Simulation summary

At the MS-B86bl level, InAu4Ca5 in #123 shows a density of states within about 0.2 eV of the Fermi energy of 0.625 states/eV per atom.

At the PBEsol+SOC level, FeBaGeO6 in #149 shows a density of states within about 0.2 eV of the Fermi energy of 0.470 states/eV per atom, a maximum local spin moment of 1.839 μB and a maximum absolute local orbital moment of 0.002 μB.

According to HSE06 hybrid DFT, hcp Cu in P63/mmc (+4.5% biaxial strain in the (0001) plane) has a density of states within about 0.2 eV of the Fermi energy of 0.228 states/eV per atom, a mean magnitude of the group velocity on the Fermi surface of 14.14 10⁵ m/s, a strain energy per atom of 27.61 meV atom⁻¹ and a direction-averaged in-plane stress σip (positive for tension) of 9.083 GPa.

At the HSE06 hybrid DFT level, Ta in Pm-3n shows a density of states within about 0.2 eV of the Fermi energy of 0.418 states/eV per atom.

At the OFR2 level, Ni2PdRhGe2 in #99 shows a density of states within about 0.2 eV of the Fermi energy of 0.401 states/eV per atom.

According to GGA-PBEsol, WB4 in Immm (+2.25% shear strain between [100] and [010]) has a density of states within about 0.2 eV of the Fermi energy of 0.084 states/eV per atom, a strain energy per atom of 4.053 meV atom⁻¹ and a tangential stress of 6.819 GPa.

At the GGA-PBEsol level, Si4CN3 in #65 shows a density of states within about 0.2 eV of the Fermi energy of 0.241 states/eV per atom.

At the r2SCAN meta-GGA level, BiIrCa2O6 in #148 shows a density of states within about 0.2 eV of the Fermi energy of 0.572 states/eV per atom, a shear modulus (VRH average) of 51.01 GPa, a Hill-averaged Young's modulus of 134.3 GPa, a Poisson's ratio νH in the Hill approximation of 0.317, a vL (polycrystal) of 5.157 km/s and a vt (polycrystal) of 2.672 km/s.

According to r2SCAN meta-GGA, NbCr3Al2C2 in P3m1 (-3% biaxial strain in the (0001) plane) (remark: doubtful: the average over energy may be far from the value at the Fermi level itself, and can even change the other way) has a density of states within about 0.2 eV of the Fermi energy of 0.630 states/eV per atom.

According to r2SCAN meta-GGA, Ba2BiVN4 in P4mm (at 4 GPa) has a density of states within about 0.2 eV of the Fermi energy of 0.161 states/eV per atom.

At the OFR2 level, Au3Lu2Y in #123 (in the YSc2Au3 lattice) shows a density of states within about 0.2 eV of the Fermi energy of 0.486 states/eV per atom.

According to r2SCAN+rVV10, AlGa6Mg in #123 (at a pressure of 5 GPa) has a density of states within about 0.2 eV of the Fermi energy of 0.333 states/eV per atom.

At the BEEF-vdW level, CuNb7 in #139 (under +3.6% shear between [001] and [100]) shows a density of states within about 0.2 eV of the Fermi energy of 1.081 states/eV per atom.

According to GGA-PBEsol, Ag6Au2Fe in #12 has a density of states within about 0.2 eV of the Fermi energy of 0.587 states/eV per atom, a spin polarisation of the electronic states near the Fermi level of -52.78 % and a maximum local spin moment of 3.120 μB.

At the TM level, Sc5Ag4Al in P4/mmm shows a density of states within about 0.2 eV of the Fermi energy of 0.745 states/eV per atom.

At the TM level, In2CuCoNi2 in #156 ((0001) in-plane biaxial strain of -1.5%) shows a density of states within about 0.2 eV of the Fermi energy of 0.549 states/eV per atom, a spin polarisation of the electronic states near the Fermi level of -16.81 % and a maximum local spin moment of 1.055 μB.

According to PBEsol+SOC, Co4Fe3Si in #123 has a density of states within about 0.2 eV of the Fermi energy of 0.781 states/eV per atom, a maximum local spin moment of 2.730 μB and a maximum absolute local orbital moment of 0.060 μB.

At the AM05 level, Ag6Pt in #139 shows a density of states within about 0.2 eV of the Fermi energy of 0.316 states/eV per atom.

According to vdW-DF-cx, RuCoTi2Si2 in #160 has a density of states within about 0.2 eV of the Fermi energy of 0.701 states/eV per atom.

At the HSE06 hybrid DFT level, Al2Ga3N2Sb3 in #8 (in the Ga3Al2N2As3 lattice) shows a density of states within about 0.2 eV of the Fermi energy of 0.043 states/eV per atom.

According to GGA-PBEsol, a sheet of Si5P (on the lattice of As5P) has a density of states within about 0.2 eV of the Fermi energy of 0.243 states/eV per atom.

According to vdW-DF-cx, LiIr2AgO6 in R3 (+2% uniaxial strain along [11-20]) has a density of states within about 0.2 eV of the Fermi energy of 0.642 states/eV per atom.

According to HSE06 hybrid DFT, Ga4PtIrSr2 in #38 ((001) in-plane biaxial strain of +1.5%) has a density of states within about 0.2 eV of the Fermi energy of 0.290 states/eV per atom.

At the PBEsol+SOC level, CoSrSb in #194 (in the SrPdSb lattice) shows a density of states within about 0.2 eV of the Fermi energy of 1.630 states/eV per atom, a maximum local spin moment of 1.285 μB and a maximum absolute local orbital moment of 0.198 μB.

At the r2SCAN meta-GGA level, ScNb4Fe5 in P4/mmm (-1.2% uniaxial strain along [100]) shows a density of states within about 0.2 eV of the Fermi energy of 0.684 states/eV per atom, a spin polarisation of the electronic states near the Fermi level of 55.16 % and a maximum local spin moment of 1.644 μB.

At the optB88-vdW level, Ru2CoPt4Cu in P4/mmm shows a density of states within about 0.2 eV of the Fermi energy of 1.199 states/eV per atom, a spin polarisation of the electronic states near the Fermi level of -11.87 % and a maximum local spin moment of 1.840 μB.

At the r2SCAN meta-GGA level, NpOSe in #129 (uniaxially strained by +0.8% along [100]) (remark: doubtful: the cells may be in different spin or electronic states, so their differences needn't come from the stated change) shows a density of states within about 0.2 eV of the Fermi energy of 0.896 states/eV per atom, a spin polarisation of the electronic states near the Fermi level of 98.71 % and a maximum local spin moment of 3.184 μB.

At the r2SCAN meta-GGA level, PdBaSe3 in #194 shows a density of states within about 0.2 eV of the Fermi energy of 0.202 states/eV per atom.

According to GGA-PBEsol, SnGe2STe2 in #164 has a density of states within about 0.2 eV of the Fermi energy of 0.032 states/eV per atom.

According to DFT-LDA, FeRh in Pmma (remark: not the ground state) has a density of states within about 0.2 eV of the Fermi energy of 1.676 states/eV per atom, a spin polarisation of the electronic states near the Fermi level of 37.72 % and a maximum local spin moment of 1.456 μB. As measured, FeRh (Pm-3m) has an ordered moment of 3.3 μB (for Fe, neutron diffraction).

According to SCAN+rVV10, Ag4TiMg in #65 (uniaxially strained by -1.5% along [100]) has a density of states within about 0.2 eV of the Fermi energy of 0.404 states/eV per atom.

At the DFT-LDA level, Zr4GeCdC2 in #187 shows a density of states within about 0.2 eV of the Fermi energy of 0.530 states/eV per atom.